ordered In0.5Ga0.5N (P-4m2, tetragonal) by MACE-MPA-0 (machine-learned potential) => bulk modulus 121 GPa
YLuO3 (P3m1, trigonal) by SevenNet-l3i5+D3(BJ) (machine-learned potential) => bulk modulus 148 GPa
ordered Sn0.5Ge0.5 (P6_3/mmc, hexagonal) by r²SCAN => bulk modulus 59 GPa
Heusler LiIrGa2 by PBEsol => bulk modulus 142 GPa
YAlN2 (P-6m2) by PET-OMat-S (machine-learned potential) => bulk modulus 139 GPa
BeTiCTe (I2_12_12_1, orthorhombic) by PET-MAD-S 1.6 (machine-learned potential) (remark: doubtful: it relaxed to a cell whose proportions differ from the given one's by over 8%) => bulk modulus 76 GPa
Au (Fm-3m) by PBEsol => bulk modulus 176 GPa [experiment: bulk modulus = 167 GPa (fcc, commercial purity)]
zinc germanium nitride (ZnGeN2) (R3m, rhombohedral) by PET-OMAD-S (machine-learned potential) => bulk modulus 158 GPa
GaScO3 (R-3c, rhombohedral) by MACE-MPA-0 (machine-learned potential) => bulk modulus 135 GPa
IrAs3 (Im-3) by PBEsol => bulk modulus 144 GPa [experiment: bulk modulus = 150 GPa (skutterudite)]
RuCu3 (P-6m2) by MACE-MPA-0 (machine-learned potential) => bulk modulus 159 GPa
ordered Si2.5Sn0.5C2 (R3m, rhombohedral) by GFN1-xTB (tight binding) => bulk modulus 173 GPa
cadmium telluride (CdTe), lattice parameters set to HgTe values by PBE => bulk modulus 32 GPa [experiment: unstrained CdTe (zincblende, F-43m): bulk modulus = 42.4 GPa]
Li3AuO (Pm-3m, cubic) by PBEsol => bulk modulus 57 GPa
CoCuAl3 (P3m1, trigonal) by PET-OMat-S (machine-learned potential) => bulk modulus 120 GPa
Cd3ZnS4 (P-43m), on the lattice of Cd3ZnSe4 by Stillinger-Weber (force field) => bulk modulus 48 GPa
B2 RhIn by MACE-MPA-0 (machine-learned potential) => bulk modulus 142 GPa
arsenic (As) (Cmce, orthorhombic) by LDA => bulk modulus 43 GPa [experiment: As (R-3m): bulk modulus = 41.2 GPa (single crystal, single-crystal X-ray diffraction in helium at room temperature)]
rock-salt ZrN (Fm-3m) by LDA => bulk modulus 285 GPa [experiment: bulk modulus = 248 GPa]
In4PN3 (P-43m, cubic) by LDA => bulk modulus 118 GPa
vacancy-ordered double perovskite Cs2SnBr6 (Fm-3m) by MACE-MPA-0 (machine-learned potential) => bulk modulus 9 GPa [experiment: bulk modulus = 11 GPa (powder, synchrotron X-ray diffraction to 20 GPa)]
chalcopyrite zinc tin arsenide by PBEsol => bulk modulus 61 GPa
cobalt arsenide (CoAs) (P6_3/mmc, hexagonal) by SevenNet-l3i5 (machine-learned potential) => bulk modulus 163 GPa [experiment: CoAs (MnP-type orthorhombic, Pnma): bulk modulus = 123 GPa (high-pressure diffraction)]
aluminum diboride (AlB2) (P6/mmm, hexagonal) by PBE => bulk modulus 184 GPa [experiment: bulk modulus = 170 GPa]